B3LYP predicts that gray As (space group R-3m) (remark: it relaxed far from the starting structure) has an atomic volume of 48.9 Å³ per atom. When As (R-3m) is measured, the volume is 21.30 Å³/atom (4 K, diffraction). HSEsol predicts that cryolite-type potassium hexafluoroyttrate (space group P2₁/c) has an atomic volume of 18.2 Å³ per atom. BEEF-vdW predicts that corundum (alumina) has an atomic volume of 8.8 Å³ per atom. In experiments on Al2O3 (R-3c), the volume is 8.50 Å³/atom (diffraction). PBEsol gives FeSi-type PtAl an atomic volume of 14.4 Å³ per atom. rev-vdW-DF2 gives orthorhombic perovskite sodium manganese trifluoride an atomic volume of 12.8 Å³ per atom. Experiment gives it a volume of 12.76 Å³/atom (diffraction). rev-vdW-DF2 predicts that C15 ZrV₂ has an atomic volume of 16.2 Å³ per atom. As measured, ZrV2 (Fd-3m) has a volume of 17.09 Å³/atom (diffraction). r²SCAN+D3 predicts that calcite-type gallium borate (space group R-3c) has an atomic volume of 8.5 Å³ per atom. As measured, GaBO3 (R-3c) has a volume of 8.53 Å³/atom (100 K, diffraction). PBEsol predicts that Pb₅S₂I₆ (space group C2/m) has an atomic volume of 35.0 Å³ per atom. Experiment gives it a volume of 35.26 Å³/atom (diffraction). revPBE gives NaYTe₄O₁₀ (space group P4₂/nbc) an atomic volume of 18.5 Å³ per atom. As measured, it has a volume of 16.82 Å³/atom (298 K, diffraction). r²SCANh gives ZrIrSn (space group P-62c) an atomic volume of 19.1 Å³ per atom. Measurements on ZrIrSn (P-62m) find a volume of 18.88 Å³/atom (diffraction). optB88-vdW predicts that sodium beta-alumina (space group P6₃/mmc) has an atomic volume of 10.8 Å³ per atom. In the lab, it shows a volume of 10.53 Å³/atom (diffraction). LDA predicts that EuGa₂Se₄ (space group Fddd) has an atomic volume of 24.2 Å³ per atom. As measured, it has a volume of 26.18 Å³/atom (diffraction). MS2 gives hcp zinc (space group P6₃/mmc) an atomic volume of 14.0 Å³ per atom. Measurements on it find a volume of 15.21 Å³/atom (diffraction). HSE06 predicts that alpha-beryllium sulfate has an atomic volume of 12.0 Å³ per atom. When it is measured, the volume is 11.59 Å³/atom (diffraction). rev-vdW-DF2 gives TlSe-type thallium monosulfide an atomic volume of 26.3 Å³ per atom. Measurements on it find a volume of 25.76 Å³/atom (diffraction). r2SCAN gives Ba₃Tb₂P₄S₁₆ (space group Pbcn) an atomic volume of 25.4 Å³ per atom. In the lab, it shows a volume of 24.74 Å³/atom (293 K, diffraction). HSE06 predicts that tetragonal KO2 (space group I4/mmm) has an atomic volume of 18.2 Å³ per atom. As measured, it has a volume of 18.16 Å³/atom (diffraction). rVV10 predicts that alpha-manganese(II,III) oxide has an atomic volume of 11.3 Å³ per atom. When Mn3O4 (I41/amd) is measured, the volume is 11.22 Å³/atom (diffraction). MACE-MPA-0 (a learned potential that was trained on PBE), at its own relaxed structure and not DFT's gives Rh2O3 (space group R-3c) an atomic volume of 10.9 Å³ per atom. r²SCANh gives H-form phosphorus pentoxide an atomic volume of 17.2 Å³ per atom. When P4O10 (R3c) is measured, the volume is 14.48 Å³/atom (diffraction). vdW-DF2 gives palladium silicide (space group P-62m) an atomic volume of 15.8 Å³ per atom. In the lab, it shows a volume of 13.94 Å³/atom (diffraction). MS2 predicts that Mo5Ge3 (space group P63/mcm) has an atomic volume of 15.0 Å³ per atom. PBEsol gives kesterite copper zinc germanium selenide an atomic volume of 21.5 Å³ per atom. Measurements on Cu2ZnGeSe4 (I-42m) find a volume of 21.73 Å³/atom (diffraction). rev-vdW-DF2 gives YAH (yttrium orthoaluminate) an atomic volume of 11.9 Å³ per atom. In experiments on YAlO3 (P63/mmc), the volume is 12.34 Å³/atom (diffraction). r²SCANh gives K₂ZnSn₂Se₆ (space group P4/ncc) an atomic volume of 30.7 Å³ per atom. Measurements on it find a volume of 29.55 Å³/atom (293 K, diffraction). vdW-DF-cx gives Tl2O3 (space group Ia-3) an atomic volume of 15.0 Å³ per atom. In experiments on Tl2O3 (Ia-3), the volume is 14.62 Å³/atom (diffraction). MACE-MPA-0 (a learned potential that was trained on PBE), at its own relaxed structure and not DFT's predicts that C15 ZrMo₂ (space group Fd-3m) has an atomic volume of 18.3 Å³ per atom. Measurements on it find a volume of 18.15 Å³/atom (diffraction). HSE06 predicts that alpha-niobium dioxide (space group I4₁/a) has an atomic volume of 11.6 Å³ per atom. Measurements on it find a volume of 11.72 Å³/atom (diffraction). r2SCAN gives Pb2(VO)3(SeO3)5 (space group Pnma) an atomic volume of 14.8 Å³ per atom. When it is measured, the volume is 14.74 Å³/atom (293 K, diffraction). revPBE+D3 predicts that Ba₂HgS₅ (space group Pnma) has an atomic volume of 26.8 Å³ per atom. In the lab, it shows a volume of 27.67 Å³/atom (293 K, diffraction). LAK predicts that hexagonal sodium antimonide (space group P6₃/mmc) has an atomic volume of 29.2 Å³ per atom. Experiment gives Na3Sb (P63/mmc) a volume of 29.48 Å³/atom (diffraction). optB88-vdW gives KAg₂SbS₄ (space group I-42m) an atomic volume of 25.4 Å³ per atom. Experiment gives it a volume of 25.01 Å³/atom (diffraction).